Calculated properties

Nd2Hf2O7 (neodymium hafnate) (Fd-3m) was studied in r2SCAN, where its energy of formation equals -3.80 eV per atom.
Within r2SCAN, Al2CuIr3Zn2 (P4/mmm) is found to have an energy of formation of -0.63 eV per atom.
Br6CaInLa (P-6) was studied in r2SCAN, where its energy of formation equals -1.94 eV per atom.
Ba2FeTaO6 (barium iron tantalate) (R-3m) was studied in r2SCAN, where its energy of formation equals -2.93 eV per atom.
Within r²SCAN+rVV10, BiF6Si (C2/m) is found to have an energy of formation of -2.96 eV per atom.
Measurements on GaS (P63/mmc) find a formation enthalpy of -50 kcal/mol (298 K). GaS (Pnnm) was studied in r2SCAN, where its energy of formation equals -0.71 eV per atom.
BiB3O6 (bismuth triborate) (R3) was studied in r2SCAN, where its energy of formation equals -2.26 eV per atom.
Within r2SCAN, CaPbLaF7 (Imm2) is found to have an energy of formation of -3.80 eV per atom.
Within r2SCAN, Y3Ru3SiAs2 (P-62m) is found to have an energy of formation of -1.08 eV per atom.
BaInKSb2 (Ima2) was studied in HSE06, where its energy of formation equals -0.74 eV per atom.
NaLi2(CN2)(N3) (P-1) was studied in r²SCAN+rVV10, where its energy of formation equals -0.47 eV per atom.
Within r2SCAN, CaMgSn2P4 (I-4) is found to have an energy of formation of -0.47 eV per atom.
Within r2SCAN, CeO4S2Th2 (I4/mmm) is found to have an energy of formation of -3.48 eV per atom.
In4PSi (P-3m1) was studied in r2SCAN, where its energy of formation equals -0.02 eV per atom.
Within vdW-DF3-opt2, Al2C2Th (P6_3/mmc) is found to have an energy of formation of -0.31 eV per atom.
Within r²SCAN+rVV10, AlBaI7 (P-42_1m) is found to have an energy of formation of -0.98 eV per atom.
Within r2SCAN, Al2InKO4 (P2_13) is found to have an energy of formation of -2.50 eV per atom.
Within r²SCAN+rVV10, PbHfO3 (R3c) is found to have an energy of formation of -2.82 eV per atom.
Within r2SCAN, MgPt2V (P4/mmm) is found to have an energy of formation of -0.75 eV per atom.
Within r²SCAN+rVV10, PTa4Te4 (P4/mcc) is found to have an energy of formation of -0.54 eV per atom.
Within HSE06, As3Ca5H (P6_3/mcm) is found to have an energy of formation of -1.20 eV per atom.
As measured, YPt3 (Pm-3m) has a formation enthalpy of -348 kJ/mol, or -0.901 eV per atom (give or take 0.021, by direct synthesis calorimetry). L12 YPt3 (Pm-3m) was studied in BEEF-vdW, where its energy of formation equals -1.01 eV per atom.
Within HSE06, As2Sr2Zn (Pmmn) is found to have an energy of formation of -1.07 eV per atom.
Within r²SCAN+rVV10, HOF (P212121) is found to have an energy of formation of -0.48 eV per atom.